Simulation summary

Cu2HgPbSSe3 [Cm], on the lattice of Cu2HgGeSSe3; PBEsol; frequency of the lowest Γ-point optical mode (negative values denote imaginary frequencies) 11.99 cm-1
YSc2In3Te6 [C2/m, monoclinic]; LDA; calculated E_gap 0.00 eV
Sn2HfO4 [P42/mbc]; r2SCAN; average volume per atom 17.2 Å3/atom
YAlO2S [P4mm, tetragonal]; PBEsol; formation energy -2.89 eV/atom
ordered Ga1.5Al0.5Se0.5Te1.5S [Cm, monoclinic]; BEEF-vdW (remark: doubtful: it includes the strain energy of another functional's geometry); mixing enthalpy with respect to Cm Ga3AlSeTe5 and Cm Ga3AlSeS5 54.79 meV/atom
ordered Na0.5Li1.5ZnGeSe4 [P1, triclinic]; PBEsol (remark: doubtful: the cell and its end members may not have kept one structure); mixing enthalpy with respect to Pc Li2ZnGeSe4 and Pc Na2ZnGeSe4 4.770 meV/atom
In4P2BiSb [P3m1]; LDA; average volume per atom 29.8 Å3/atom
VInBiF6 [P3]; optB88-vdW+U; net magnetization 0.33 μ_B/atom
CaSnSe2 [R-3m]; LDA; hole effective mass mh* harmonically averaged over directions 0.258 m_0
PtS2Cl6 [P-1, triclinic]; DD-PBE0; calculated E_gap 3.68 eV
Cu2GeSSe2 [Imm2]; HSE06; formation energy -0.35 eV/atom
Sr2YBiO6 [C2/m, monoclinic]; DD-PBE0+SOC; calculated E_gap 4.42 eV
MgSc2Pd3 [P4/mmm, tetragonal], +1.2% [110] uniaxial strain; TPSS (remark: doubtful); density of electronic states g(E) within roughly 0.2 eV on either side of the Fermi level 0.496 states/eV per atom
YPd4Ag [F-43m, cubic]; WC; calculated E_gap 0.00 eV
ZnO [R3m], +3% uniaxial strain along [0001]; r2SCAN; average volume per atom 12.0 Å3/atom [experiment: unstrained ZnO (P63mc): volume = 11.90 Å³/atom (293 K, diffraction)]
ordered Al0.75In0.25As [P-43m, cubic], P = 6 GPa; r2SCAN; static εr 10.6